HSE06 hybrid DFT gives the point defect V_Pd^0 in cubic YRhPdIn (F-43m, no. 216) (32 atoms per supercell, pure elements as reference) (remark: doubtful: it includes the strain energy of another functional's geometry) an E_f of 1.18 eV.

HSE06 hybrid DFT predicts that the (110) surface of cubic Cs2MnBr6 (Fm-3m, no. 225) (film thickness 11.2 Å) has a net spin moment of 0.33 μB per atom.

r2SCAN+SOC gives the (110) surface of tetragonal ordered W0.4Mo0.6 (I4/mmm, no. 139) (film thickness 6.7 Å) a surface formation energy of 3.32 J/m2.

mBEEF predicts that substitutional vanadium on the Hf site in cubic HfIrCuAl (F-43m, no. 216) (1 out of 8) has an energy of substitution of 0.81 eV.

r2SCAN+D3(BJ) predicts that the point defect B_N in monoclinic Hf5Zr2N2 (C2/m, no. 12) (1 out of 8) has a density of states N(E) averaged over approximately E_F ± 0.4 eV of 0.824 states/eV per atom.

SOGGA gives orthorhombic CoNi3Al4 (Pmmm, no. 47) a density of states N(E) averaged over approximately E_F ± 0.4 eV of 0.504 states/eV per atom.

PET-OMat-S (machine-learned potential) predicts that wurtz-stannite Ag2ZnSiS4 has a K_0 of 59 GPa.

rVV10 gives a two-dimensional crystal of tetragonal OsO2Cl2 (I4/mmm, no. 139) (3 ML) (remark: doubtful) a density of states N(E) averaged over approximately E_F ± 0.2 eV of 0.931 states/eV per atom.

r2SCAN meta-GGA predicts that trigonal Sr3Zn2Ga (P-3m1, no. 164) has an E_form of -0.26 eV atom⁻¹.

DFT (PBEsol) predicts that the (10-10) surface of hexagonal RuAl6Si2 (P-62m, no. 189) (film thickness 11.7 Å) (remark: doubtful) has a vacuum work function of 3.82 eV.

DFT (PBEsol) predicts that Ge substituting for Al (site 4 of 4) in In2Al4N3P3 (P3m1) (1 in 12) has a calculated highest occupied to lowest unoccupied eigenvalue gap of 0.000 eV.

HSE06 hybrid DFT gives the point defect Br_S in hexagonal TiS (titanium(II) sulfide) (P-6m2, no. 187) (1 out of 18) a density of states N(E) averaged over approximately E_F ± 0.4 eV of 0.185 states/eV per atom.

r2SCAN meta-GGA gives the point defect V_S^0 (site 5 of 5) in trigonal CdZn5S5Te (P3m1, no. 156) (periodic cell with 36 atoms) a mean outward displacement of first-shell atoms from the defect site of -0.211 Å and a largest displacement of a host atom of 0.575 Å.

r2SCAN meta-GGA predicts that the (001) surface of Co2Ni8Zn (C2/m) (10.6 Å film) has a density of states N(E) averaged over approximately E_F ± 0.2 eV of 0.826 states/eV per atom, a spin polarisation of the electronic states near the Fermi level of -63.98 % and a largest on-site spin moment of 2.159 μB.

DFT (PBEsol) predicts that cubic ZrCd3 (Pm-3m, no. 221) has an E_form of -0.14 eV atom⁻¹.

DFT (PBEsol) gives monoclinic Zr4Zn2S (C2/m, no. 12) a density of states N(E) averaged over approximately E_F ± 0.2 eV of 0.827 states/eV per atom.

rev-vdW-DF2 gives the (001) surface of orthorhombic SrPb2F6 (Immm, no. 71) (film thickness 12.4 Å) (remark: doubtful: it includes the strain energy of another functional's geometry) a surface formation energy of 0.39 J/m2.

SCAN+rVV10 gives the point defect Bi_S (site 1 of 2) in monoclinic SrCa5S6 (C2/m, no. 12) (1 out of 18) (remark: doubtful: the run may have ended in a false, metastable or unconverged electronic or spin state) a largest on-site spin moment of 0.329 μB.

DFT (PBEsol) gives Ti7Ni6 (R-3m) an E_form of -0.39 eV atom⁻¹.

DFT (PBEsol) gives the point defect Sb_Sn (5-fold site) in orthorhombic Ba2Pd4Sn3Bi (C222, no. 21) (1 out of 9) an energy of substitution of -0.30 eV.

MGGAC predicts that a neutral Se interstitial in KScSe2 (R-3m) (28-atom cell) has a calculated widest gap in the density of states around E_F of 2.314 eV and a calculated highest occupied to lowest unoccupied eigenvalue gap of 2.314 eV.

AM05 gives the point defect Sb_Ni^0 in rhombohedral Ni3AuSb8 (R-3, no. 148) (periodic cell with 48 atoms) a density of states N(E) averaged over approximately E_F ± 0.4 eV of 0.423 states/eV per atom.

HSE06 hybrid DFT gives the point defect K_Sr (12-fold site) in n = 2 Ruddlesden–Popper Sr3Ti2O7 (1 out of 6) a calculated widest gap in the density of states around E_F of 2.945 eV, a calculated highest occupied to lowest unoccupied eigenvalue gap of 0.000 eV, a total spin magnetic moment of the cell of 1 μB and a largest on-site spin moment of 0.142 μB. Experiment gives undoped Sr3Ti2O7 (I4/mmm) a band gap of 3.44 eV (powder, 295 K, diffuse reflectance).

DFT (PBEsol) gives Ga5AlN5As (P3) a C13 of 81.02 GPa, a C33 of 322.2 GPa, a C44 of 74.95 GPa, a median optical transition energy of 5.902 eV, a ν_VRH of 0.264 and a calculated Vickers hardness (empirical relation) of 13.28 GPa.